Calculated properties

When Cr3Si-type V<sub>3</sub>Ge (-0.5% [001] uniaxial strain) is calculated with PET-OMAD-S (machine-learned potential), the volume is 13.0 Å³/atom. Experimentally, unstrained V3Ge (Pm-3n) has a volume of 13.48 Å³/atom (diffraction).
We ran DFT-LDA on SrNiSi2 in R-3m and found that its computed bandgap is 0.00 eV.
When TiNbRu<sub>3</sub>Ag in Amm2 is calculated with GGA-PBEsol, the bulk modulus B<sub>0</sub> is 234 GPa.
We ran GGA-PBEsol on ScGaAl<sub>2</sub>N<sub>4</sub> in P3m1 and found that its stiffness matrix element C13 is 113.3 GPa, its stiffness matrix element C33 is 297.4 GPa, its stiffness matrix element C44 is 60.35 GPa, its Poisson's ratio (Voigt–Reuss–Hill average) is 0.307, its aggregate compressional wave velocity V<sub>P</sub> is 8.405 km/s and its polycrystalline transverse sound velocity is 4.434 km/s.